DFT results

## Al$_6$SSe$_3$Te$_2$ (P3m1), biaxial ε$_∥$ = -2%, (0001) plane
HSE06+D3 results
theoretical lowest direct band-gap energy E$_{dir}$: 2.227 eV
hole conductivity effective mass (directional harmonic mean): 0.305 mₑ
E(ε) − E(0): 7.760 meV/atom
mean in-plane normal stress in the tension-positive convention: -2.368 GPa

## carbon ditelluride (Pbcn), biaxial ε$_∥$ = -1.6%, (001) plane
HSE06+D3 results
theoretical lowest direct band-gap energy E$_{dir}$: 1.465 eV
hole conductivity effective mass (directional harmonic mean): 0.443 mₑ
E(ε) − E(0): 0.671 meV/atom
mean in-plane normal stress in the tension-positive convention: -0.124 GPa

## SbScSe$_3$ (P2$_1$/m)
DD-r2SCANH results
theoretical lowest direct band-gap energy E$_{dir}$: 1.601 eV

## 3R-MoS2 (R3m), +4.5% shear strain between [11-20] and [0001]
rev-vdW-DF2 results
theoretical lowest direct band-gap energy E$_{dir}$: 1.712 eV

## ordered CdSe$_{0.25}$Te$_{0.75}$ (P3m1), lattice parameters set to Cd$_4$STe$_3$ values
TASK results
theoretical lowest direct band-gap energy E$_{dir}$: 1.644 eV

## ordered Au$_2$HfSe$_{2.5}$S$_{0.5}$ (Pm)
HSEsol results
theoretical lowest direct band-gap energy E$_{dir}$: 0.714 eV

## ordered ZrNBr$_{0.5}$I$_{0.5}$ (Pmm2)
MN12-L results
theoretical lowest direct band-gap energy E$_{dir}$: 1.962 eV

## C$_6$H$_8$N$_2$O$_2$ (P2$_1$/c), biaxial ε$_∥$ = +1.2%, (001) plane
HSE06+D3(BJ) results
theoretical lowest direct band-gap energy E$_{dir}$: 3.355 eV
hole conductivity effective mass (directional harmonic mean): 2.985 mₑ
E(ε) − E(0): 0.102 meV/atom
mean in-plane normal stress in the tension-positive convention: 0.183 GPa

## Cu$_2$HgO$_4$Si (Pmn2$_1$)
HSE06 results
theoretical lowest direct band-gap energy E$_{dir}$: 0.230 eV

## S$_4$Se$_2$Sn$_2$Zr (C2/m), biaxial ε$_∥$ = +3%, (001) plane
HSE06+D3 results
theoretical lowest direct band-gap energy E$_{dir}$: 1.069 eV
E(ε) − E(0): 18.31 meV/atom
mean in-plane normal stress in the tension-positive convention: 3.820 GPa

## C10H10Fe (P21/c), at 4 GPa
HSE06+D3(BJ) results
theoretical lowest direct band-gap energy E$_{dir}$: 4.995 eV

## HfSi2O6 (C2)
PBE0 results
theoretical lowest direct band-gap energy E$_{dir}$: 7.931 eV

## cadmium carbodiimide (R-3m), +3.6% [11-20]/[0001] shear strain
HSE06 results
theoretical lowest direct band-gap energy E$_{dir}$: 3.673 eV
E(ε) − E(0): 0.762 meV/atom
shearing stress (τ): 0.506 GPa

## magnesium hexafluorostannate (R-3), external pressure of 10 GPa
evGW0@r2SCAN results
theoretical lowest direct band-gap energy E$_{dir}$: 10.54 eV

## ordered MgSe$_{0.125}$Te$_{0.875}$ (R3m)
HSE06 results
theoretical lowest direct band-gap energy E$_{dir}$: 2.882 eV

## ordered In$_{0.4}$Ga$_{0.6}$P$_{0.8}$As$_{0.2}$ (Cm)
HSE06 results
theoretical lowest direct band-gap energy E$_{dir}$: 1.689 eV

## C14H14N4O4 (P-1), at 1 GPa
GLLB-SC results
theoretical lowest direct band-gap energy E$_{dir}$: 3.324 eV

## Cu3PSe4 (Pmn21)
HSE06 results
theoretical lowest direct band-gap energy E$_{dir}$: 1.292 eV
lab value: band gap = 1.4 eV (powder, 295 K, diffuse reflectance)

## O$_9$Pb$_2$SnTi$_3$ (Cmmm)
evGW@r2SCAN results
theoretical lowest direct band-gap energy E$_{dir}$: 2.834 eV
50th-percentile optical transition energy: 6.859 eV

## C10H10AuN2S8 (P-1, No. 2)
B3PW91 results
theoretical lowest direct band-gap energy E$_{dir}$: 0.804 eV

## PbSnMgTe3 (Imm2), +1% biaxial strain in the (100) plane
HSE06 results
theoretical lowest direct band-gap energy E$_{dir}$: 1.232 eV
E(ε) − E(0): 1.580 meV/atom
mean in-plane normal stress in the tension-positive convention: 0.810 GPa

## MgPb$_4$SSe$_4$ (I4/m), external pressure of 3 GPa
HSE06 results
theoretical lowest direct band-gap energy E$_{dir}$: 1.370 eV
hole conductivity effective mass (directional harmonic mean): 0.189 mₑ

## P$_3$Sb (R3)
HSE06 results
theoretical lowest direct band-gap energy E$_{dir}$: 1.461 eV
50th-percentile optical transition energy: 3.163 eV

## Sr3Y2MoO9 (P-3m1)
HSE06 results
theoretical lowest direct band-gap energy E$_{dir}$: 3.277 eV

## C$_8$H$_7$BrO$_2$Ru (P-1), external pressure of 2 GPa
HSEsol results
theoretical lowest direct band-gap energy E$_{dir}$: 3.704 eV

## Ca$_2$Ga$_4$O$_9$Sr (R32)
GW (G₀W₀@PBE) results
theoretical lowest direct band-gap energy E$_{dir}$: 4.174 eV

## Cd$_5$MgS$_2$Te$_4$ (P3m1)
HSE06 results
theoretical lowest direct band-gap energy E$_{dir}$: 1.071 eV
hole conductivity effective mass (directional harmonic mean): 0.336 mₑ

## Ga4Al4Te3SeS4 (P3m1), -1.5% uniaxial strain along [11-20]
PBEsol+D3(BJ) results
theoretical lowest direct band-gap energy E$_{dir}$: 0.814 eV

## ilmenite-type LN (R-3)
QSGW results
theoretical lowest direct band-gap energy E$_{dir}$: 7.003 eV
lab value: LiNbO3 (R3c): smallest direct gap = 4.0 eV (single crystal, 298 K, direct transition)

## ordered Mg$_{0.5}$Cd$_{0.5}$TlF$_3$ (P4/mmm), external pressure of 12 GPa
HSE06 results
theoretical lowest direct band-gap energy E$_{dir}$: 5.065 eV
hole conductivity effective mass (directional harmonic mean): 1.458 mₑ

## ordered Mg$_{0.6}$Hg$_{0.2}$Zn$_{0.2}$S (R3m)
GW (G₀W₀@r2SCAN) results
theoretical lowest direct band-gap energy E$_{dir}$: 2.449 eV

## C$_{34}$H$_{22}$S$_4$ (C2/m)
rMGGAC results
theoretical lowest direct band-gap energy E$_{dir}$: 1.084 eV